Calculated properties

When Al₃Ga₂InP₆ (Cm) is calculated with PBEsol, the average distance from Ga to its 4 nearest neighbors is 2.356 Å and the average distance from In to its 4 nearest neighbors is 2.519 Å.
We ran r2SCAN on the Al₂Mg(100) surface (Cmcm) (t_film = 4.2 Å) and found that its theoretical energy gap is 0.00 eV.
When a 2D sheet of indium(II) selenide (InSe) (R3m) (1L) is calculated with HSE06@PBE, the ionization energy is 6.45 eV.
We ran PBE on SrLi₄B₂O₆ (P4₂/mnm) and found that its mean atomic volume is 11.0 Å^3/atom.
We ran r2SCAN on PbCsBrCl₂ (P4/mmm) and found that its mean atomic volume is 38.3 Å^3/atom.
When an As-on-Ge substitution (next to 4 Ge) in Ge₃C (P3̄m1) (1/24 substitution) is calculated with r²SCAN+D3(BJ), the DOS within ~0.4 eV of EF is 0.165 states/eV per atom.
We ran PET-OMat-S (machine-learned potential) on V₂ZrH₄ (I4₁/a) and found that its mean atomic volume is 8.4 Å^3/atom.
We ran PBE on a (100)-oriented surface of niobium monoarsenide (NbAs) (I4₁md) (t_film = 3.4 Å) (remark: doubtful: it includes the strain energy of another functional's geometry) and found that its surface energy per unit area is 1.70 J/m^2.
We ran PBE on a 2D sheet of WSSe (remark: doubtful) and found that its electron affinity is 3.21 eV.
When a (110) surface slab of FeCo (approx. thickness 10 Å, Mo instead of the outermost Fe) is calculated with PBEsol, the magnetic moment is 1.48 Bohr magnetons per atom.
We ran r²SCAN+D3(BJ) on a sheet of ZrSn3S8 (C2/m) (1 layer) and found that its theoretical energy gap is 1.12 eV.
Experimentally, Co (P63/mmc) has a work function of 5 eV (UPS). We ran PBE on the alpha-cobalt metal(101̄0) surface (t_film = 13.0 Å) and found that its workfunction is 4.71 eV.
When the PdPtGe₂(010) surface (P2₁/m) (t_film = 7.3 Å) is calculated with LDA, the DOS within ~0.2 eV of EF is 0.392 states/eV per atom.
When a (110) surface slab of PtAu (approximately 8 Å thick) is calculated with PBEsol, the a-axis length is 3.971 Å, the unit cell dimension b is 4.090 Å, the average nearest-neighbor distance is 2.759 Å and the thickness excluding van der Waals radii is 6.021 Å.
When a neutral Se vacancy (site 3 of 3) in WMoSSe3 (Pmn21) (24-atom cell, from the pure elements) is calculated with vdW-DF-cx (remark: doubtful: it includes the strain energy of another functional's geometry), the formation energy is 3.46 eV.
We ran HSE03 on the SnZrSr₂O₆(100) surface (P4/mbm) (t_film = 8.7 Å) and found that its ionization energy is 6.80 eV.
We ran PBE+D3 on the GeSiO₄(001) surface (P2₁/c) (t_film = 4.7 Å) (remark: doubtful: it includes the strain energy of another functional's geometry) and found that its surface energy per unit area is 0.89 J/m^2.
When WMo6 (C2/m) is calculated with PBE, the DOS within ~0.2 eV of EF is 0.615 states/eV per atom.
When K4HfCS6 (Imm2) is calculated with PBEsol, the mean atomic volume is 28.1 Å^3/atom.
When a Se-on-Br substitution in CdI2-type magnesium dibromide (biaxial ε∥ = -0.5% on (0001), doping level 1/18) is calculated with PBE+D3(BJ), the ΔE_sub is 2.82 eV.
When the WCoP(001) surface (Pnma) (t_film = 10.1 Å) is calculated with PET-OMat-S (machine-learned potential), the surface energy per unit area is 2.32 J/m^2.
We ran LDA on the neutral Ge self-interstitial in magnesium germanium nitride (MgGeN₂) (P3m1) (+1.6% biaxial epitaxial strain on (0001) (ordered-phase indexing), 36-atom simulation cell) and found that its theoretical HOMO-LUMO gap is 0.000 eV.
We ran PBE+D3(BJ) on a 2D sheet of MoW₂S₆ (Cm) (2L) (remark: doubtful) and found that its ionization energy is 5.26 eV.
When the tetragonal zirconium(IV) oxide(101) surface (t_film = 5.9 Å) is calculated with LDA, the ionization energy is 6.75 eV.